3R-MoS2 (space group R3m), sheet, 1 layer by non-SCC DFTB+LJ (tight binding) → theoretical E_g (direct) 2.105 eV
ordered Ge0.25Si0.75 (space group C2/m), (100) face, H-passivated thin film, t = 12.7 Å by GLLB-SC → theoretical E_g (direct) 1.531 eV
titania (space group Pnma), (001) face, thickness t = 18.1 Å by rSCAN → theoretical E_g (direct) 3.115 eV [experiment: bulk TiO2 (anatase, I41/amd): smallest direct gap = 3.98 eV (experiment quoted from earlier work)]
orthorhombic ZnSb (space group Pbca), (010) surface, 3.8 Å film by PBE0@PBE → theoretical E_g (direct) 2.519 eV
polar orthorhombic hafnia (space group Pca2_1), (100) face, thickness t = 10.4 Å by HSE06@PBE (remark: doubtful: a label or description may not fit the structure that was computed) → theoretical E_g (direct) 5.982 eV [experiment: bulk HfO2 (phase not stated): smallest direct gap = 5.9 eV]
Li2HfF6 (space group P-31m), (10-10) surface, 8.6 Å film by DFT (PBEsol) (remark: doubtful) → theoretical E_g (direct) 7.691 eV
3R-tungsten disulphide (space group R3m), isolated sheet, 1 layer thick by hybrid DFT (HSE06) → theoretical E_g (direct) 2.417 eV [experiment: bulk WS2 (3R, R3m): smallest direct gap = 2.06 eV (77 K, A exciton transition energy, exciton binding not added)]
InGaAl2P4 (space group Cm), (010) surface, 3.9 Å film by DFT (PBE) → theoretical E_g (direct) 2.220 eV
lanthanum orthoantimonate (space group Pbcn), (010) face, thickness t = 12.9 Å by PBE0@PBE → theoretical E_g (direct) 5.172 eV
ordered AgCl0.5Br0.5 (space group R-3m), (11-20) face, thickness t = 7.9 Å by DFT (PBEsol) → theoretical E_g (direct) 0.970 eV
Zn6SSe5 (space group Cm) by HSE06@PBE → theoretical E_g (direct) 2.232 eV
LiBiI4 (space group Imma) by DFT (PBE) → theoretical E_g (direct) 1.740 eV
InGaSSe (space group Cm), isolated sheet, 2 layers thick by PBE+D3(BJ) → theoretical E_g (direct) 1.463 eV
InGa4P3As2 (space group Cm) by HSE06@PBE → theoretical E_g (direct) 1.629 eV
SnSi3 (space group C2/m) by PBE0@PBE → theoretical E_g (direct) 1.727 eV
β-NaFeO2-type magnesium silicon nitride, (100) face, thickness t = 10.6 Å by AM05 → theoretical E_g (direct) 2.393 eV [experiment: MgSiN2 (Pna21): smallest direct gap = 6.35 eV (film, optical transmittance)]
GeSiO4 (space group P21) by PBE0@PBE → theoretical E_g (direct) 7.182 eV
rhombohedral LN (space group R3c), (11-20) face, thickness t = 10.3 Å by PBE0@PBE → theoretical E_g (direct) 5.754 eV [experiment: bulk LiNbO3 (R3c): smallest direct gap = 4.12 eV (optical absorption)]
Sn2SSe (space group Amm2), sheet, 4 layers by GLLB-SC (remark: doubtful) → theoretical E_g (direct) 0.993 eV
zinc-blende gallium(III) arsenide (space group F-43m) by LDA (VWN) (remark: doubtful: the gap is so narrow that the bands may be crossed or inverted) → theoretical E_g (direct) 0.142 eV [experiment: band gap = 1.43 eV (sphalerite, at Γ)]
antimony sulfide (space group C2/m), isolated sheet, 1 layer thick by PBE+D3(BJ) → theoretical E_g (direct) 1.384 eV [experiment: bulk Sb2S3 (Pnma): smallest direct gap = 1.72 eV (single crystal, direct, optical absorption)]
3R-copper indium oxide, (11-20) face, thickness t = 10.1 Å by DFT (PBE) → theoretical E_g (direct) 0.206 eV
NaNCO (space group R3m), (11-20) face, thickness t = 3.5 Å by HSE06@PBE → theoretical E_g (direct) 6.351 eV
ordered CaCl1.5Br0.5 (space group P-6m2), (11-20) face, thickness t = 4.7 Å by PBE0@PBE → theoretical E_g (direct) 6.723 eV
W2S3Te (space group Pmn21) by r²SCAN+rVV10 → theoretical E_g (direct) 1.282 eV
rhombohedral bismuth(III) selenide, isolated sheet, 2 layers thick by DFT (LDA) → theoretical E_g (direct) 0.477 eV [experiment: Bi2Se3 (tetradymite-type layered, R-3m): optical gap = 0.82 eV (few layers, film, 2 layers, optical absorption)]
argutite (germania), (100) face, thickness t = 6.7 Å by DFT (r2SCAN) → theoretical E_g (direct) 2.714 eV [experiment: bulk GeO2 (rutile, P42/mnm): band gap = 4.68 eV]
ordered Hf0.5Zr0.5O2 (space group I4_1/a), (110) face, thickness t = 5.4 Å by TPSS → theoretical E_g (direct) 3.014 eV
β-GaSe (space group P63/mmc) by PBE0@PBE → theoretical E_g (direct) 2.314 eV [experiment: smallest direct gap = 1.97 eV (powder, diffuse reflectance)]
ordered Mg0.5Cd0.5O (space group P4/mmm), (110) face, thickness t = 4.6 Å by HSE06@PBE → theoretical E_g (direct) 3.398 eV
tetragonal strontium hafnate, (100) face, thickness t = 11.6 Å by DFT (PBE) (remark: doubtful) → theoretical E_g (direct) 3.777 eV [experiment: SrHfO3 (Pnma): band gap = 6.1 eV (film, spectroscopic ellipsometry)]
cubic RbBH4 (space group F-43m), (001) surface, 10.4 Å film by DFT (PBEsol) → theoretical E_g (direct) 5.755 eV